First-principles data

We ran HSE on FeKTe2 (C2/c) (+3% biaxial strain in the (010) plane) and found that its largest spin moment on one atom is 3.556 μB.
When the (010) surface of Li2MnO2F (Cc) (8.7 Å film) is calculated with GGA-PBEsol, the largest spin moment on one atom is 2.971 μB.
We ran r2SCAN+rVV10 on schafarzikite-type NiSb2O4 (remark: not the ground state) and found that its largest spin moment on one atom is 1.642 μB.
When the (010) VTiO4 surface (Pmn2_1) (slab thickness = 7.4 Å) is calculated with HSE06+D3(BJ)-ATM, the largest spin moment on one atom is 0.782 μB.
When MnSe (R-3m) is calculated with GGA-PBEsol, the largest spin moment on one atom is 3.979 μB.
When a neutral vacant Se site (Va_Se) (site 1 of 3) in ordered MoSSe0.75Te0.25 (P3m1) (36-atom supercell) is calculated with PBE+D3(BJ), the largest spin moment on one atom is 0.000 μB.
When a neutral Ga-on-P antisite defect (Ga_P) (site 1 of 2) in ordered GaP0.5As0.5 (R3m) (32-atom supercell) is calculated with WC, the largest spin moment on one atom is 0.000 μB.
When Ag substituting for Ca (6-fold site) in Ca2AsCl (P3m1) (under +1.5% of biaxial strain in the (0001) plane (on the ordered crystal's own axes), 1 in 18) is calculated with GGA-PBEsol, the largest spin moment on one atom is 0.075 μB.
We ran PBE+D3(BJ) on a two-dimensional crystal of CuSiO3 (Pmma) (2L) (remark: not the ground state) and found that its largest spin moment on one atom is 0.652 μB.
We ran r2SCAN+D3(BJ) on a two-dimensional crystal of GeCrTe3 (R-3) (1-layer slab) and found that its largest spin moment on one atom is 3.318 μB.
When CrCuS2 (R3m) (+3% biaxial strain in the (0001) plane) is calculated with B3LYP, the largest spin moment on one atom is 3.039 μB. Experimentally, unstrained CrCuS2 (R3m) has an ordered moment of 2.37 μB (for Cr, by neutron diffraction).
We ran GGA-PBE on the (11-20) surface of KTiS2 (R-3m) (5.5 Å film) and found that its largest spin moment on one atom is 0.465 μB.